HfN₃P (space group Amm2, No. 38), As_P center, site fraction 1/6; r²SCAN; a: 2.983 Å; length of lattice vector b: 5.509 Å; unit-cell edge length c: 8.757 Å; avg. dopant–NN distance (4 neighbors): 1.814 Å; relative change in volume per atom: 1.750 %
Al₂AsInSb₂ (space group I4̄m2, No. 119); LDA; a: 4.304 Å; unit-cell edge length c: 18.16 Å; calculated density: 4.811 g/cm3; average nearest-neighbor distance ⟨dNN⟩: 2.595 Å; minimum atomic pair distance r_min: 2.518 Å
AuGeLa (space group P6₃mc, No. 186); GGA-PBEsol; a: 4.476 Å; unit-cell edge length c: 7.932 Å; calculated density: 9.860 g/cm3; average nearest-neighbor distance ⟨dNN⟩: 2.779 Å; minimum atomic pair distance r_min: 2.609 Å [observed: a = 4.462, c = 8.161 Å (diffraction)]
BAlP2 (space group P3m1); GGA-PBE; a: 3.520 Å; unit-cell edge length c: 6.018 Å
Sc4SeS5, sheet; GGA-PBE; a: 3.534 Å; length of lattice vector b: 13.88 Å; separation of the outermost nuclei along the surface normal: 6.298 Å
AsGaIn₂P₂ (space group P3m1, No. 156); GGA-PBEsol; a: 4.092 Å; unit-cell edge length c: 20.26 Å
Bi₂Se₃Te₃Y₂ (space group P1, No. 1), Cl_Se center (site 1 of 3), site fraction 1/9; PBE+D3(BJ); a: 4.183 Å; length of lattice vector b: 7.231 Å; unit-cell edge length c: 10.34 Å; avg. dopant–NN distance (6 neighbors): 3.196 Å; relative change in volume per atom: 0.495 %
α-N₄Si₃, S_N center (site 4 of 4), site fraction 1/16; GGA-PBE; a: 7.891 Å; unit-cell edge length c: 5.704 Å; avg. dopant–NN distance (3 neighbors): 2.181 Å; relative change in volume per atom: 2.893 %